1. Bi₂FeInO₆ (R3): GGA-PBE density 8.102 g/cm³, mean distance to the nearest neighbour 2.107 Å, lattice constant a 5.778 Å, lattice constant c 14.56 Å, mean distance from the In site to its 6 nearest neighbours 2.217 Å
2. CdGe₂I₆ (P3̄m1), (0001) biaxial strain, ε = +1%: rev-vdW-DF2 hole mass (harmonic mean over directions) 1.170 m_e, energy relative to the unstrained cell 0.986 meV/atom, mean in-plane stress, positive in tension 0.443 GPa
3. Hf₃Te₄ (R3̄m), (0001) biaxial strain, ε = +0.75%: PBE+D3(BJ) strain normal to the (0001) plane -0.313 %
4. Ba2ZrTiO6 (P4/mmm), +3% biaxial strain in the (110) plane: PBE0 calculated band gap 4.1 eV [expt.: unstrained Ba2ZrTiO6 (alloy, Pm-3m): band gap 3.3 eV (diffuse reflectance)]